| Formula | Space group | Case | Theory | Remark | Result | experiment |
|---|---|---|---|---|---|---|
| triclinic K2Cu3Ge5O14 | P-1, No. 2 | In_{Ge} center (site 3 of 3), on 1 of 5 sublattice sites | SevenNet-0 (machine-learned potential) | - | substitutional energy 1.68 eV | - |
| tetragonal Ba2SrAu | P4/mmm, No. 123 | Ca_{Ba} center, on 1 of 16 sublattice sites | DFT (r2SCAN) | - | DOS near EF (about ±0.4 eV) 0.984 states/eV per atom | - |
| CaBi2O4 | R-3m | sheet, 1 layer | r2SCAN+rVV10 | - | energy of cleavage 0.28 J m⁻² | - |
| tetragonal Zr5Ti2N7 | I4/mmm, No. 139 | Nb_{Ti} center, dopant: Nb, 10% | r2SCAN+SOC | - | DOS near EF (about ±0.4 eV) 0.389 states/eV per atom | - |
| W2P3 | C2/m | - | PET-OMAD-S (machine-learned potential) | - | G_VRH 95.20 GPa; Hill Young's modulus EH 235.0 GPa; Poisson's ratio νH in the Hill approximation 0.234; isotropic aggregate VP 5.223 km s⁻¹; transverse acoustic velocity vT in polycrystalline form 3.078 km s⁻¹; Debye temperature from elastic constants 409.7 K | - |
| triclinic ordered Y3GeSe1.5S0.5 | P-1, No. 2 | V_{Se}^0 center (site 2 of 2), 36-atom host supercell, chemical potentials taken from the elemental phases | DFT (PBEsol) | - | energy of formation 4.23 eV | - |
| fergusonite YTaO4 | C2/c, No. 15 | Nb_{Y} center, on 1 of 4 sublattice sites | DFT (r2SCAN) | - | computed largest eigenvalue gap in the neighborhood of the Fermi level 2.985 eV; computed occupied-unoccupied gap 0.864 eV | undoped YTaO4 (C2/c): band gap 5.0 eV (transmittance) |
| tetragonal Ti4CoBi2(101) slab | I4/mcm, No. 140 | slab thickness = 6.5 Å | PBEsol+DMFT | - | largest paramagnetic-state d-shell local moment at long times 0.425 μ_B; largest instantaneous d-shell moment m_inst 1.738 μ_B; ratio of the quasiparticle effective mass to the band mass 1.308 | - |
| rhombohedral Sc2Co3Pt | R-3m, No. 166 | - | DFT (r2SCAN) | doubtful: it includes the strain energy of another functional's geometry | formation energy per atom -0.57 eV per atom | - |
| Nb3MoRu2 | - | (010) slab, slab thickness ca. 13 Å, Miller indices {110} referred to the underlying cubic lattice | DFT-LDA | - | DOS near EF (about ±0.2 eV) 0.815 states/eV per atom | - |
| tetragonal Y2CoAl(110) slab | P4/mmm, No. 123 | slab thickness = 7.2 Å | hybrid DFT (HSE06) | - | computed E_gap 0.00 eV | - |
| LaIr2Al3 | Cmcm | (110) surface, 18.5 Å film | DFT (r2SCAN) | - | workfunction 3.28 eV | - |
| tetragonal Co3PdNi3 | I4mm, No. 107 | - | EAM (force field) | - | G_VRH 63.96 GPa; Hill Young's modulus EH 170.5 GPa; elastic constant C11 275.6 GPa; elastic constant C12 89.79 GPa; elastic constant C13 150.0 GPa; elastic constant C33 201.7 GPa | - |
| tetragonal BaRuIrGe2(100) slab | I-4m2, No. 119 | slab thickness = 8.5 Å | vdW-DF2 | doubtful: it includes the strain energy of another functional's geometry | γ_surf 1.09 J m⁻² | - |
| ZrO2 | P42/nmc | Au substituting for Zr, 1 in 16 | DFT (PBEsol) | - | cell spin magnetic moment 1 μ_B; maximum atom-resolved spin moment 0.329 μ_B | - |
| tetragonal Mn2Al | I4/mmm, No. 139 | Re_{Mn} center, on 1 of 18 sublattice sites | MACE-MPA-0 (machine-learned potential) | - | substitutional energy 0.09 eV | - |
| tetragonal MnCo4Ga5(110) slab | P4/mmm, No. 123 | slab thickness = 5.9 Å | DFT-LDA | - | computed E_gap 0.00 eV | - |
| OsSbTe | P21/c | (001) surface, 9.2 Å film | DFT (r2SCAN) | - | γ_surf 1.11 J m⁻² | - |
| Mo3Ir | Pm-3n | Bi substituting for Mo, 1 in 24 | hybrid DFT (HSE06) | - | DOS near EF (about ±0.4 eV) 0.789 states/eV per atom | - |
| CdSiP2 | I-42d | (110) surface, 18.0 Å film | HISS+SOC | - | EA 4.12 eV | - |
| tetragonal CsCo2P2(100) slab | I4/mmm, No. 139 | slab thickness = 3.6 Å | DFT (r2SCAN) | - | DOS near EF (about ±0.2 eV) 1.059 states/eV per atom | - |
| tetragonal La6ZnIn(100) slab | I4/mmm, No. 139 | slab thickness = 13.2 Å | r2SCAN+SOC | - | DOS near EF (about ±0.2 eV) 1.158 states/eV per atom | - |
| monoclinic Zr3MoVRuSi3 | Pm, No. 6 | - | DFT (r2SCAN) | - | calculated density 6.797 g/cm^3; average distance from each atom to its closest neighbor 2.599 angstrom; cell parameter a 6.928 angstrom; b 3.532 angstrom; c-axis length 6.956 angstrom; lattice parameter β (conventional cell) 119.6 ° | - |
| monoclinic In3Al2NP4 | Cm, No. 8 | V_{In}^0 center (next to 4 P), 30-atom host supercell, chemical potentials taken from the elemental phases | r2SCAN+D3(BJ) | doubtful: it includes the strain energy of another functional's geometry | energy of formation 4.47 eV | - |